Computed values

Calculations on orthorhombic LaNi2SbAs (Cmcm) with HISS yield an electronic DOS in a window of about ±0.2 eV centered on the Fermi energy of 0.283 states/eV per atom.
Calculations on tetragonal Ga2Se5 (I4/m) with r²SCAN yield an effective mass of electrons of 0.25 m_0.
Calculations on tetragonal CdCo2P2 (I4/mmm) (under biaxial strain of -0.75% in the (100) plane) with HSE yield an average volume per atom of 12.8 A^3/atom.
Calculations on HgTe (P42/mnm) (+1.5% biaxial strain in the (001) plane) with r²SCAN yield an a of 8.160 angstrom, a lattice parameter c of 4.588 angstrom, a ρ_calc of 7.136 g/cm3, a mean distance to the closest neighbouring atom of 2.824 angstrom, a minimum first-shell distance around Te of 2.824 angstrom and a longest Te bond length in the first coordination shell of 2.915 angstrom. Experiment gives unstrained HgTe (F-43m) a density of 8.17 g/cm³.
With PET-OMAD-S+D3(BJ) (machine-learned potential), we obtain for rhombohedral Y2SSe2 (R-3m) a formation enthalpy of -1.95 eV atom⁻¹.
With r²SCAN, we obtain for Li2SOH2 (Pmn21) (remark: without LO-TO splitting) a highest phonon wavenumber at q = 0 (without LO–TO splitting) of 3731 cm⁻¹.
Calculations on PbGeSi2O8 (Immm) with GGA-PBEsol yield a polycrystalline shear wave velocity of 4.077 km/s and a θ_D from elastic constants of 634.3 K.
With revTPSS, we obtain for L10 CoPt (+2% uniaxial strain parallel to [001]) a net spin moment of 1.14 μB/atom. When unstrained CoPt (P4/mmm) is measured, the net moment is 1.2 μB/atom.
Calculations on trigonal Ca3Cu2Zn2P4 (P-3m1) (-3% uniaxial strain parallel to [0001]) with PET-MAD-S 1.6 (machine-learned potential) (remark: without LO-TO splitting) yield a highest phonon wavenumber at q = 0 (without LO–TO splitting) of 319 cm⁻¹.
With GGA-PBEsol, we obtain for orthorhombic Ta5Sn (Cmmm) an average volume per atom of 18.1 A^3/atom.
Calculations on FrPdO2 (Cmcm) with BEEF-vdW yield an electronic DOS in a window of about ±0.4 eV centered on the Fermi energy of 0.743 states/eV per atom.
Calculations on orthorhombic Ti4Pt4Pb3Si (Pmm2) with r²SCAN yield a formation enthalpy of -0.73 eV atom⁻¹.
With HSE, we obtain for hexagonal Nb2PtAl3 (P63/mmc) (remark: without LO-TO splitting) a highest phonon wavenumber at q = 0 (without LO–TO splitting) of 535 cm⁻¹.
With evGW0@r2SCAN, we obtain for tetragonal Ba3PtO4 (I4/mmm) a calculated direct band gap of 2.944 eV.
With r²SCAN, we obtain for triclinic LiAgCdSiSe3Te (P1) an average volume per atom of 26.2 A^3/atom.
Calculations on orthorhombic InAlPSb (Pmm2) (under biaxial strain of -1% in the (001) plane) with HSE yield a calculated E_g of 0.86 eV.
Calculations on orthorhombic PbHgS2 (Amm2) with SCAN+rVV10 yield an electronic DOS in a window of about ±0.2 eV centered on the Fermi energy of 0.367 states/eV per atom and a ⟨v_F⟩ of 3.538 10⁵ m/s.
With HSE, we obtain for cubic Rh3Ru (Pm-3m) (lattice fixed to that of Rh3Co) an electronic DOS in a window of about ±0.2 eV centered on the Fermi energy of 0.863 states/eV per atom and a ⟨v_F⟩ of 6.545 10⁵ m/s.
Calculations on trigonal In6N3PAs2 (P31m) (external pressure of 2 GPa) with GGA-PBEsol yield an average volume per atom of 20.4 A^3/atom.
With r²SCAN, we obtain for rhombohedral ZnSiO3 (R-3c) an effective mass of electrons of 0.34 m_0.
Calculations on orthorhombic PtPd2 (Cmcm) with r²SCAN yield a calculated E_g of 0.00 eV.
Calculations on monoclinic MnRuP4 (P2/m) (lattice fixed to that of MnRuAs4) with r²SCAN (remark: doubtful; without LO-TO splitting) yield a highest phonon wavenumber at q = 0 (without LO–TO splitting) of 378 cm⁻¹.
Calculations on SrSnSe2 (R-3m) with MS-B86bl yield an average volume per atom of 30.2 A^3/atom.
Calculations on triclinic PdSe2I6 (P-1) (external pressure of 4 GPa) with r2SCAN+D3(BJ) (remark: without LO-TO splitting) yield a highest phonon wavenumber at q = 0 (without LO–TO splitting) of 243 cm⁻¹.
Calculations on hcp Ru (P63/mmc) (+3% uniaxial strain along [11-20]) with GGA-PBEsol (remark: without LO-TO splitting) yield a highest phonon wavenumber at q = 0 (without LO–TO splitting) of 266 cm⁻¹.
With GGA-PBEsol, we obtain for hexagonal Sr3BAsO3 (P63/mmc) an average volume per atom of 19.3 A^3/atom.
Calculations on Zn2Si2P2SbAs (C2) with PET-OMAD-S+D3(BJ) (machine-learned potential) yield a polycrystalline shear wave velocity of 3.070 km/s and a θ_D from elastic constants of 371.4 K.
With GGA-PBEsol, we obtain for trigonal K3Ta2PO9 (P-3m1) a lowest zone-center optical phonon frequency (negative if imaginary) of 162.9 cm⁻¹, an orientationally averaged electronic relative permittivity ε_r,∞ of 5.121, a polarization-averaged long-wavelength refractive index of 2.263 and a refractive index difference n_e − n_o of -0.004.
With r2SCAN+D3(BJ)-ATM, we obtain for SrSi4O9 (P-6c2) (remark: doubtful: it includes the strain energy of another functional's geometry) a formation enthalpy of -3.11 eV atom⁻¹.
Calculations on Ru2IrZn6Pd3 (Cmmm) with GGA-PBEsol yield an average volume per atom of 13.4 A^3/atom.
With MACE-MPA-0+D3(BJ) (machine-learned potential), we obtain for monoclinic MgZn5S2Se4 (Cm) an average volume per atom of 22.2 A^3/atom.
Calculations on orthorhombic STe2 (Fmmm) with HSE06+D3(BJ) yield a formation enthalpy of 0.21 eV atom⁻¹.